Simulation summary

formula, symmetry, case, method, calculated Eg (direct) [eV], experiment
In3GaAlP5, R3m, -, PBEsol, 0.779, -
(11-20) rhombohedral Mg2AsCl surface, "R3m, no. 160", t_film = 10.9 Å, RPBE, 0.834, -
(110) tetragonal GeO2 surface, -, t_film = 12.5 Å, r²SCAN+D3(BJ)-ATM, 2.322, "bulk GeO2 (rutile, P42/mnm): band gap = 4.68 eV"
(10-10) wurtzite ZnO surface, "P6_3mc, no. 186", t_film = 5.7 Å, PBE, 1.321, bulk ZnO (P63mc): band gap = 3.3 eV (298 K)
monoclinic In4TeSeS2, "Cm, no. 8", -, LDA, 0.269, -
1T-PtSe2, "P-3m1, no. 164", "2D sheet, 2 layers thick", LDA (VWN), 0.819, -
(100) orthorhombic ordered Mg0.5Zn0.5Te surface, "Pmn2_1, no. 31", t_film = 8.9 Å, HSE06, 3.106, -
hexagonal WS2, "P6_3/mmc, no. 194", "2D sheet, 2 layers thick", PBE, 1.937, "WS2 (P63/mmc): smallest direct gap = 1.97 eV (roughly, as the A exciton's energy, at an unstated temperature, by spectroscopic ellipsometry, on exfoliated multilayer flakes)"
(11-20) trigonal ordered Hg0.5Zn0.5Te surface, "P3m1, no. 156", t_film = 9.0 Å, PBEsol, 1.210, -
marcasite FeS2, -, -, r2SCAN, 1.669, -
W4S3O5, Cm, "sheet, 1 layer", optB88-vdW, 1.822, -
(110) orthorhombic PbSnS2 surface, "Pmc2_1, no. 26", t_film = 14.8 Å, PBE, 1.245, -
(110) tetragonal NaC surface, "I4_1/acd, no. 142", t_film = 12.0 Å, PBE+D4, 3.322, -
monoclinic BiSb3Te6, "Pm, no. 6", "2D sheet, 1-layer slab", HSE06, 1.253, "bulk BiSb3Te6 (alloy, R-3m): band gap = 0.17 eV (FTIR absorption edge)"
(001) Ge-III surface, -, H-terminated 5.3 Å slab, HSE06@PBE, 2.736, -
reidite (ZrSiO4), I41/a, -, HSE06@PBE, 6.422, -